Q: What does rSCAN give for tetragonal NaBrF (space group I4/mmm) (under 4.5 GPa pressure)?
A: The computed lowest direct band-gap energy E_dir is 1.224 eV.

Task: estimate the HSE06@PBE result for tetragonal ordered CsSn0.5Ge0.5I3 (space group P4/m) (uniaxially strained by -2% along [100]).
Answer: computed lowest direct band-gap energy E_dir 0.635 eV
Experiment gives CsSn0.5Ge0.5I3 (alloy, R3m) a band gap of 1.5 eV (film, optical absorption).

Q: What does r²SCAN give for rhombohedral ordered Ge0.2Si0.8C (space group R3m) ((0001) plane strained biaxially by +1.5%)?
A: The computed lowest direct band-gap energy E_dir is 3.487 eV.

Q: What does HSE06@PBE give for rhombohedral ZrSi3O8 (space group R3m) (under 0.5 GPa pressure)?
A: The computed lowest direct band-gap energy E_dir is 6.142 eV.

Task: estimate the HSE result for trigonal magnesium tin nitride (space group P3m1).
Answer: computed lowest direct band-gap energy E_dir 0.632 eV
As measured, MgSnN2 (alloy, Fm-3m) has a band gap of 2.3 eV.

Task: estimate the HSE06@PBE result for Sn4S5Se3 (space group R3m) (-1.5% uniaxial strain along [1-100]).
Answer: computed lowest direct band-gap energy E_dir 1.298 eV
As measured, unstrained SnS1.25Se0.75 (alloy, P-3m1) has an optical gap of 1.71 eV (300 K, piezoreflectance).

Q: What does HSE06@PBE give for tetragonal GeY2S4 (space group I-4m2) (+2.25% uniaxial deformation along [001], cell otherwise fixed)?
A: The computed lowest direct band-gap energy E_dir is 2.029 eV.

Q: What does HSE03 give for orthorhombic Cu2CsCl3 (space group Cmcm)?
A: The computed lowest direct band-gap energy E_dir is 3.497 eV.
In experiments on Cu2CsCl3 (Cmcm), the optical gap is 4.33 eV (film, 90 K, optical absorption).

Q: What does DFT-LDA give for 1T-tin diselenide (space group P-3m1) (remark: doubtful: the gap is so narrow that the bands may be crossed or inverted)?
A: The computed lowest direct band-gap energy E_dir is 0.427 eV.
As measured, it has a smallest direct gap of 1.62 eV (optical measurement).

Q: What does PBE+D4 give for cubic lithium fluoride (space group Fm-3m)?
A: The computed lowest direct band-gap energy E_dir is 8.892 eV.
Experiment gives it a band gap of 14.2 eV (bulk).

Q: What does GW (G0W0 from PBE) give for trigonal LiNa2F3 (space group P-3m1) ((0001) plane strained biaxially by +1%)?
A: The computed lowest direct band-gap energy E_dir is 10.72 eV.

Task: estimate the PBE0@PBE result for monoclinic ordered Hf0.5Zr0.5O2 (space group P2_1) ((001) in-plane biaxial strain of -3.6%, no out-of-plane cell relaxation).
Answer: computed lowest direct band-gap energy E_dir 6.635 eV

Task: estimate the GGA-PBE result for a 2D sheet of Sn3HfS8.
Answer: computed lowest direct band-gap energy E_dir 0.944 eV

Task: estimate the GW (G0W0 from PBE) result for InAlN2 (space group Pmn21) (at 6 GPa).
Answer: computed lowest direct band-gap energy E_dir 1.988 eV
In experiments on Al0.5In0.5N (alloy, wurtzite, P63mc), the optical gap is 2.56 eV (film, sputtered on sapphire, degenerate n-type 10^20-10^21 cm-3, Burstein-Moss shifted).

Q: What does HSE give for hexagonal platinum disulfide (space group P6_3mc)?
A: The computed lowest direct band-gap energy E_dir is 1.728 eV.

Q: What does revPBE+D3(BJ) give for 2H-gallium antimonide ((0001) plane strained biaxially by -0.5%)?
A: The computed lowest direct band-gap energy E_dir is 0.204 eV.
Measurements on GaSb (P63mc) find a band gap of 0.84 eV (nanostructure, monochromated valence EELS onset).